Simulation summary

compound & space group & case & functional & remark & result & experimental value \\
\hline
trigonal ScInN₂ & P3m1, #156 & - & LDA & - & calculated energy band gap 1.7 eV & - \\
Li3Sb & P63/mmc & (11-20) surface, 9.1 Å film & HSE06@PBE & - & EA 3.1 eV & Li3Sb (hexagonal, P63/mmc): electron affinity 2.9 eV (n-type photocathode) \\
MgAgAs-type LuAuSn & - & - & GGA-PBE & - & length of lattice vector a 6.660 Å; crystallographic density Dx 11.03 g/cm³; average nearest-neighbour interatomic distance 2.884 Å; min. internuclear distance 2.884 Å & a = 6.565 Å (X-ray diffraction) \\
monoclinic LiNiP₂O₇ & C2, #5 & neutral V_P center, 33-atom simulation cell & HSE06 & - & cell spin magnetic moment 4 μB; maximum local spin moment 1.685 μB & - \\
hexagonal W₂MoN₃(11-20) surface & P-6m2, #187 & 4.3 Å thin film & r²SCAN & - & electron work function 4.3 eV & - \\
Mo6C5 & C2/m & (110) surface, 13.3 Å film & MACE-MPA-0 (machine-learned potential) & - & specific surface energy 2.3 J/m² & - \\
α-V2O5 & Pmmn & (010) surface, 5.8 Å film & LDA & - & EA 5.6 eV & V2O5 (Pmmn): electron affinity 6.46 eV \\
pyrite-type RuS2 & Pa-3 & Cl substituting for S, 1 in 32 & optB88-vdW & - & calculated largest Eg near the Fermi energy 0.402 eV; calculated gap between the highest occupied and lowest unoccupied levels 0.000 eV & undoped RuS2 (pyrite, Pa-3): band gap 1.3 eV (indirect, approximate, optical absorption) \\
rhombohedral CoAgSi₄ & R-3m, #166 & neutral Co_Si center (10-fold site), 24-atom cell, μi = μi(pure element) & GGA-PBE & doubtful: it includes the strain energy of another functional's geometry & formation energy E_f -0.3 eV & - \\
rhombohedral BeCdSSe(11-20) surface & R3m, #160 & 3.9 Å thin film & TPSS & - & calculated minimum vertical band gap 3.053 eV & - \\
orthorhombic Sb₂Se₃ & Pnma, #62 & nanosheet, 1 ML & PBE+D3(BJ) & - & EA 4.4 eV & Sb2Se3 (Pnma): electron affinity 4.15 eV \\
tetragonal Sr₂TiNbO₆ & P4/mmm, #123 & - & MACE-MPA-0 (machine-learned potential) & - & atomic volume 13 Å³ per atom & - \\
Ga3Al2InN6 & P31m & - & RPBE & - & atomic volume 12 Å³ per atom & - \\
triclinic InGa₃Al₂P₂As₄ & P1, #1 & - & PET-MAD-S 1.6 (machine-learned potential) & - & E_form -0.5 eV per atom & - \\
hexagonal HfSTe & P-6m2, #187 & Se_S center, 1 of 8 replaced & PBE+D3(BJ) & - & substitution energy 0.4 eV & - \\
rhombohedral Ge₄TeSe₃ & R3m, #160 & - & GGA-PBE & - & crystallographic density Dx 5.428 g/cm³; average nearest-neighbour interatomic distance 2.685 Å; length of lattice vector a 8.092 Å; length of lattice vector c 10.60 Å; average nearest-neighbor distance around Te (CN = 3) 2.845 Å; average nearest-neighbor distance around Se (CN = 3) 2.669 Å & - \\
4H-SnS₂ & P6₃mc, #186 & nanosheet, 1 ML & PBE+D3(BJ) & - & electron band mass 0.38 m0 & - \\
t-HfO₂(100) surface & - & 5.3 Å thin film & r²SCAN & - & specific surface energy 2.0 J/m² & - \\
Co2AgCu & Cm & (010) surface, 5.2 Å film & GGA-PBEsol & - & magnetic moment 0.9 Bohr magnetons per atom & - \\
hexagonal NbS & P-6m2, #187 & - & PET-OMat-S (machine-learned potential) & - & E_form -0.9 eV per atom & - \\
RuPt4 & Immm & (001) surface, 20.7 Å film & PET-OMat-S (machine-learned potential) & - & specific surface energy 1.8 J/m² & - \\
trigonal Ga₄Te₃S & P3m1, #156 & Bi_S center, 1 of 4 replaced & PBE+D3(BJ) & doubtful: the moment doesn't fit the electron count, so bands are partly filled on this k-mesh & cell spin magnetic moment 0.555 μB; maximum local spin moment 0.058 μB & - \\
SnSiO4 & I-4 & (100) surface, 7.9 Å film & GGA-PBEsol & - & calculated energy band gap 3.1 eV & - \\
C11b WSi₂(110) surface & - & 11.4 Å thin film & LDA & - & electron work function 4.6 eV & WSi2 (I4/mmm): work function 4.7 eV (300 K) \\